Simulation summary

Formula	Space group	System	expt.	Method	Calculated band gap [eV]
4H-SnS2	P63mc	+1.12% shear strain between [1-100] and [0001]	unstrained SnS2 (4-layer polytype, P63mc): band gap 2.22 eV (optical absorption)	HSE06+D3(BJ)	2.2